Calculated properties

- TaNbVN3 (P3m1), +1.5% axial strain in the [0001] direction: PET-OMat-S (machine-learned potential) volume 10.4 Å³ per atom
- K3TaBi2O9 (P4/mmm): PET-OMat-S (machine-learned potential) volume 14.8 Å³ per atom
- InS (Pnma): DFT-PBEsol volume 22.9 Å³ per atom [expt.: volume = 23.28 Å³/atom (diffraction)]
- PtPdNi2Si4 (Pm), -1% biaxial strain parallel to (001): MACE-MPA-0 (machine-learned potential) volume 13.5 Å³ per atom
- RuCoIrSi6 (P3m1): DFT-PBEsol volume 14.1 Å³ per atom
- YNbC2 (R-3m): DFT-PBEsol volume 12.9 Å³ per atom
- HfSi2C3 (I-4m2): DFT-r2SCAN volume 12.1 Å³ per atom
- CuBiSe2 (R-3m): DFT-r2SCAN volume 22.4 Å³ per atom